With GGA-PBE, we obtain for BaPbZr2O6 (space group Pmm2) a volume of 15.1 Å³/atom.
With GGA-PBE, we obtain for CuFeCoAu (space group Pmm2, No. 25) (biaxially strained by -1.6% in the (001) plane) a volume of 13.4 Å³/atom.
With PBE+D3(BJ), we obtain for WNbS4 (space group P-6m2, No. 187) a volume of 18.0 Å³/atom.
With r2SCAN+rVV10, we obtain for Sb3B4N7 (space group Cm, No. 8) (at a pressure of 2 GPa) a volume of 11.5 Å³/atom.
With GGA-PBEsol, we obtain for BiFeO3 (space group R3c) (+1% biaxial strain in the (0001) plane) (remark: not the ground state) a volume of 11.6 Å³/atom. In experiments on unstrained BiFeO3 (R3c), the volume is 12.40 Å³/atom (10 K, diffraction).
With GGA-PBEsol, we obtain for CoGe2 (space group Cmce) (-1% uniaxial strain along [010]) a volume of 14.0 Å³/atom.
Calculations on Ga2PAs (space group P3m1) with GGA-PBE yield a volume of 22.4 Å³/atom.
Calculations on Y3Al2 (space group P42/mnm) (-1.2% uniaxial strain along [001]) with GGA-PBE yield a volume of 25.8 Å³/atom.
Calculations on MgCdNF (space group P3m1, No. 156) with rSCAN yield a volume of 15.1 Å³/atom.
Calculations on SiC (space group P-6m2) with GGA-PBEsol yield a volume of 9.1 Å³/atom. In the lab, SiC (R3m) shows a volume of 10.36 Å³/atom (diffraction).
With PET-OMAD-S (machine-learned potential), we obtain for TiPd2Ir (space group Fm-3m, No. 225) a volume of 14.7 Å³/atom.
Calculations on fcc tungsten with GGA-PBE yield a volume of 16.5 Å³/atom. Experiment gives W (Im-3m) a volume of 15.85 Å³/atom (diffraction).